Calculated properties

Crystal, Symmetry, Case, Method, Remark, Result, experiment
Sr₃WO₆, "P2₁/c, monoclinic", -, DFT-r2SCAN, -, effective mass of electrons 1.07 m_e, -
1T-VCl₂, -, -, r2SCAN+rVV10, -, modulus of elasticity in shear 14 GPa; Young's modulus 36 GPa, -
SrReN₃, "C2/c, monoclinic", "gap: own, wavelength: 2000, pitch: 900, height: 1000", "r2SCAN+rVV10, with independent particles", -, film n at 2000 nm 2.63; film k at 2000 nm 0.00, -
SrPbO₂, "P2₁/c, monoclinic", -, r2SCAN+rVV10, -, density 7.65 g/cm³; energy above the lowest-energy combination of other phases 34 meV atom⁻¹; cohesive energy of the solid 4.78 eV per atom, -
olivine-type BeAl₂O₄, -, "element: Be, hole: whole", "r2SCAN, with a whole hole", -, first-inflection energy of the beryllium K absorption edge with a full 1s core hole 118.2 eV; position of the lowest-energy peak in the beryllium K-edge X-ray absorption spectrum calculated with a full 1s core hole 118.8 eV; Be K-edge XANES first-peak cross section (full core hole) 14.810 Mb; position of the beryllium K-edge absorption maximum in the full core-hole (FCH) approximation 118.8 eV, -
HoMn₂, "P6₃/mmc, hexagonal", (112̄2) face, DFT-r2SCAN, -, surface energy per unit area 1.47 J/m2, -
Zr₃Ag₄, "I4/mmm, tetragonal", (110) face, DFT-r2SCAN, -, surface energy per unit area 1.53 J/m2, -
AgInGeSe₄, "I4̄, tetragonal", -, "G0W0 from r2SCAN, with spin-orbit coupling where it matters, averaged at 300 K, over all directions", -, average electron effective mass (G0W0) 0.172 m_e, -
Zn₃BeTe₄, "I4̄2m, tetragonal", "temperature: 900, bands: hse06, carriers: electrons, doping: 19", phonons at Γ and the response to a field (r2SCAN+rVV10), -, static dielectric constant εs (AMSET input) 9.9; effective energy of the polar optical phonons 27 meV, -
mullite-type Bi₂Fe₄O₉, -, -, DFT-r2SCAN, -, cell volume per atom 13.6 A^3/atom, volume 13.34 Å³/atom (diffraction)
chalcopyrite CdSnAs₂, -, -, Boltzmann equation in r2SCAN+rVV10, without scattering by electrons, "lattice thermal conductivity anisotropy ratio κ_max/κ_min at 300 K (BTE, r2SCAN) 1.00; smallest eigenvalue of the κL tensor at 300 K (r2SCAN-BTE) 7.96 W/mK; BTE-calculated mean phonon thermal conductivity κph at 300 K using the r²SCAN functional 7.97 W/mK", "thermal conductivity 6 W/(m K) (polycrystal, 98% dense, 295 K, less the electrons' part, steady state and laser flash)"
Mg₄VO₅, "I4/m, tetragonal", -, r2SCAN+U, -, density 3.99 g/cm³; energy above the lowest-energy combination of other phases 12 meV atom⁻¹, -
MgPt₅P, "P4/mmm, tetragonal", (112) face, DFT-r2SCAN, -, surface energy per unit area 1.62 J/m2, -
Ra₃CdO₄, "R3̄c, rhombohedral", (011̄5) face, DFT-r2SCAN, perhaps lowered by a distortion, surface energy per unit area 0.51 J/m2, -
Pr₃Ni₂B₂N₃, "I4/mmm, tetragonal", -, DFT-r2SCAN, -, density 7.33 g/cm³; energy above the lowest-energy combination of other phases -4 meV atom⁻¹; N(EF) 0.41 per eV per atom, -
SrMgSi, "Pnma, orthorhombic", -, DFT-r2SCAN, -, calculated electronic band gap 0.24 eV, -